DFT results

DFT-HSE06 predicts that B3Cd4O10Y in Cm has a computed band gap Eg of 3.73 eV.

In the lab, CuGaO2 (R-3m) shows a volume of 11.32 Å³/atom (diffraction). r2SCAN+D4 gives delafossite CuGaO2 in R-3m an atomic volume of 10.8 Å³ per atom.

HSEsol gives inverse spinel CuFe2O4 in Imma an electronic part of the relative permittivity (εel) of 5.60.

As measured, InSe2Tl (I4/mcm) has a volume of 27.90 Å³/atom (diffraction). r2SCAN+rVV10 gives tetragonal InSe2Tl in I4/mcm an atomic volume of 27.9 Å³ per atom.

As measured, ClCs (Pm-3m) has a highest zone-centre phonon of 101 cm⁻¹ (film, far-infrared transmission). PET-OMat, harmonic, on a structure that the potential relaxed and DFT didn't gives α-ClCs (remark: without LO-TO splitting) a maximum zone-center phonon frequency (no LO-TO splitting) of 74 cm^-1.

In experiments on B4O7Sr (Pmn21), a = 10.711, b = 4.427, c = 4.235 Å (diffraction, on the paper's own axes). revPBE+D3 predicts that B4O7Sr in Pmn21 has an a-axis lattice constant of 10.751 angstrom, a b of 4.445 angstrom and a lattice parameter c of 4.256 angstrom.

OFR2 predicts that L21 GaHfPd2 has an enthalpy of formation of -0.72 eV per atom.

When ClK (Fm-3m) is measured, the volume is 31.08 Å³/atom (298 K, diffraction). PBE+D3 gives rock-salt ClK an atomic volume of 30.7 Å³ per atom.